- ordered In₀.₅Ga₀.₅Sb₀.₂₅P₀.₇₅ (Fmm2, No. 42): DFT-PBEsol formation energy -0.20 eV atom⁻¹
- VW (Cmmm, No. 65): DFT-PBE formation energy -0.06 eV atom⁻¹
- Cu6Zn (C2/m): PET-OMat-S (machine-learned potential) formation energy -0.03 eV atom⁻¹
- epsilon-NTi₂: DFT (r2SCAN) formation energy -1.47 eV atom⁻¹ [experiment: formation enthalpy = -397.4 kJ/mol (handbook value quoted as experimental)]
- As₂NbP₄Ta₅ (Cm, No. 8): DFT (r2SCAN) (remark: doubtful: it includes the strain energy of another functional's geometry) formation energy -0.89 eV atom⁻¹
- Zn5S2Se2Te (I-4m2): AM05 formation energy -0.55 eV atom⁻¹
- AuBi₃Ga₂ (P6/mmm, No. 191): DFT-PBE (remark: doubtful: it includes the strain energy of another functional's geometry) formation energy 0.07 eV atom⁻¹
- ordered W₀.₅Mo₀.₅ (P4/mmm, No. 123): PET-OMAD-S (machine-learned potential) formation energy 0.00 eV atom⁻¹
- ordered Sn₁.₅Ge₀.₅NBr, 2D slab: DFT-PBE formation energy -0.11 eV atom⁻¹
- ordered Cd₀.₇₅Zn₀.₂₅Se (P4̄3m, No. 215): SevenNet-0 (machine-learned potential) formation energy -0.65 eV atom⁻¹
- Cl₃Cr, 2D slab: DFT-PBEsol formation energy -1.18 eV atom⁻¹
- C₈Hf₃Nb₅ (Amm2, No. 38): DFT (r2SCAN) formation energy -0.89 eV atom⁻¹